[HSE06 hybrid DFT] anticotunnite Li2O, +2.4% equibiaxial strain in (001): calculated band gap = 7.2 eV [experimental value: unstrained Li2O (Fm-3m): band gap 8.0 eV (single crystal)]
[GGA-PBEsol] SnCuZnSiAs4 (I-4, #82): energy of formation = -0.1 eV per atom
[HSE06 hybrid DFT] NaIn3P2Se2 (P-4m2): calculated band gap = 1.6 eV
[GGA-PBEsol] K2ZnMgF6 (Fm-3m, #225): bulk modulus = 76 GPa
[WC] TeO3 (P6322): volume = 11 Å³ per atom [experimental value: TeO3 (R-3c): volume 11.35 Å³/atom (diffraction)]
[HSE06 hybrid DFT] SnSrCs2Cl6 (Fm-3m, #225): calculated band gap = 4.5 eV
[r2SCAN meta-GGA] HfPdAuGa (F-43m): energy of formation = -0.6 eV per atom
[PET-OMAD-S (machine-learned potential)] Tl2SCl6 (Fm-3m, #225) (remark: without LO-TO splitting): top optical phonon = 341 cm⁻¹